We ran PBE+D3(BJ) on Sb₄SeTe₅ [R-3m] and found that its single-crystal elastic constant C44 is 35.20 GPa and its Poisson's ratio from the Hill-averaged bulk and shear moduli is 0.234.

We ran GGA-PBE on Co₂AlO₄ [Fd-3m] and found that its Poisson's ratio from the Hill-averaged bulk and shear moduli is 0.329, its aggregate compressional wave velocity VP is 7.717 km s⁻¹, its aggregate shear-wave velocity VS is 3.897 km s⁻¹ and its Debye temperature (elastic) is 603.1 K.

We ran PET-OMat-S (machine-learned potential) on Bi₂ScFeO₆ [R3] (biaxially strained by +1% in the (11-20) plane) and found that its E(ε) − E(0) is 1.281 meV per atom and its mean biaxial stress (tension positive) is 1.524 GPa.

We ran MACE-MPA-0 (machine-learned potential) on alpha-Si3N4 [P31c] and found that its volume per atom is 10.6 Å³ per atom. Measurements on Si3N4 (P31c) find a volume of 10.49 Å³/atom (diffraction).

We ran GGA-PBE on TiWGe [P-62m] (remark: doubtful: it includes the strain energy of another functional's geometry) and found that its enthalpy of formation is -0.24 eV atom⁻¹.

We ran GGA-PBEsol on Hf₃Ti₂Si₃ [P6₃/mcm] and found that its volume per atom is 16.7 Å³ per atom.

When RbAgI₂ [P-3m1] (external pressure of 3 GPa) is calculated with GGA-PBEsol, the lowest optical-branch frequency at the BZ center (negative for an imaginary mode) is 64.62 1/cm.

When CoNiPI [P3m1] is calculated with LDA, the volume per atom is 18.6 Å³ per atom.

We ran PBE0@PBE on alpha-quartz GeO₂ (biaxially strained by +1.5% in the (11-20) plane) and found that its calculated Eg^dir is 5.839 eV. In the lab, unstrained GeO2 (hexagonal, quartz type, P3121) shows a band gap of 6.6 eV.

When a two-dimensional structure of NbWS₄ is calculated with GGA-PBE, the enthalpy of formation is -1.01 eV atom⁻¹.

We ran GW (G0W0 from PBE) on YInAlN₃ [P3m1] (biaxially strained by -2% in the (0001) plane) and found that its calculated band gap Eg is 2.19 eV.

We ran GGA-PBEsol on PdPtGeSi [Pm] (keeping the PdNiGeSi lattice) and found that its mean distance to the closest neighbouring atom is 2.407 Å and its avg. NN distance at the Pt site (10 neighbors) is 2.610 Å.

We ran GGA-PBEsol on InGa₃Sb₄ [P-4m2] and found that its G_Hill is 25.84 GPa, its aggregate Young's modulus Y (VRH) is 65.83 GPa, its single-crystal elastic constant C11 is 85.83 GPa, its single-crystal elastic constant C12 is 23.38 GPa, its single-crystal elastic constant C13 is 36.23 GPa and its single-crystal elastic constant C33 is 73.54 GPa.

We ran GFN1-xTB (tight binding) on NiAs-type AlP [P63/mmc] (+1% biaxial strain in the (0001) plane) and found that its lowest optical-branch frequency at the BZ center (negative for an imaginary mode) is 137.5 1/cm.

When ScSi₂TaO₈ [I-4] is calculated with GGA-PBE, the density ρ is 5.887 g/cm^3, the mean distance to the closest neighbouring atom is 1.739 Å, the a-axis lattice constant is 4.702 Å, the lattice parameter c is 10.46 Å and the avg. NN distance at the Sc site (8 neighbors) is 2.223 Å.

We ran SevenNet-0+D3(BJ) (machine-learned potential) on ScGaAlInO₆ [R3] (+0.75% [0001] uniaxial strain) and found that its volume per atom is 10.8 Å³ per atom.

We ran LDA on Sn₃Si₅ [P-43m] and found that its harmonic mean of the directional hole effective masses is 0.178 m₀, its G_Hill is 47.15 GPa, its aggregate Young's modulus Y (VRH) is 116.3 GPa, its single-crystal elastic constant C11 is 119.2 GPa and its single-crystal elastic constant C12 is 49.33 GPa.

We ran GGA-PBE on cubic Cs₃Sb (external pressure of 0.5 GPa) and found that its calculated Eg^dir is 1.168 eV. When Cs3Sb (alloy, Fd-3m) at ambient pressure is measured, the band gap is 1.6 eV (300 K).

We ran GGA-PBE on TiWO4 [Cmmm] and found that its calculated band gap Eg is 0.00 eV.

When MgCoAu [Amm2] (external pressure of 10 GPa) is calculated with EAM (force field) (remark: doubtful: it relaxed to a cell whose proportions differ from the given one's by over 8%), the volume per atom is 15.2 Å³ per atom.

When HfN [P6₃/mmc] (external pressure of 5 GPa) is calculated with LDA, the DOS near EF (about ±0.2 eV) is 0.250 states/eV per atom.

We ran r²SCAN on WSnO4 [Pnna] (-1.2% biaxial strain in the (010) plane) and found that its harmonic mean of the directional hole effective masses is 1.326 m₀, its E(ε) − E(0) is 2.611 meV per atom and its mean biaxial stress (tension positive) is -2.227 GPa.

When AgNiCu2 [P4mm] is calculated with MS2, the average vF is 5.305 10⁵ m/s.

When Si2CGe [R3m] (+3% uniaxial strain along [0001]) is calculated with LDA, the volume per atom is 14.5 Å³ per atom.

We ran GGA-PBEsol on NbAs [I4₁md] (biaxially strained by +2.4% in the (001) plane) and found that its strain component in the direction normal to (001) is -2.180 %.

We ran SevenNet-l3i5 (machine-learned potential) on AgCuGa₂Se₄ [I-4] (biaxially strained by -1% in the (001) plane) and found that its volume per atom is 24.0 Å³ per atom.

When InGaAs₂ [R-3m] is calculated with GGA-PBEsol, the volume per atom is 20.6 Å³ per atom.

We ran LDA on Ga₂AlN₃ [P3m1] (-1.5% [11-20] uniaxial strain) and found that its CBM effective mass is 0.23 m₀.

We ran GGA-PBE on NbSbO₅ [Cc] (-2.4% biaxial strain parallel to (001), zero out-of-plane strain) and found that its E(ε) − E(0) is 15.00 meV per atom and its mean biaxial stress (tension positive) is -8.130 GPa.

When Pt₂Pd₂GeSi₃ [Pm] (biaxially strained by -2.4% in the (001) plane) is calculated with GGA-PBEsol, the distance from germanium to the furthest atom in its first coordination sphere is 2.801 Å and the strain component in the direction normal to (001) is 2.860 %.

When Mn2STe [Cm] is calculated with r2SCAN+rVV10, the magnetization M is 2.50 μB/atom.

We ran SevenNet-l3i5 (machine-learned potential) on TiHfC₂ [P3m1] and found that its enthalpy of formation is -0.67 eV atom⁻¹.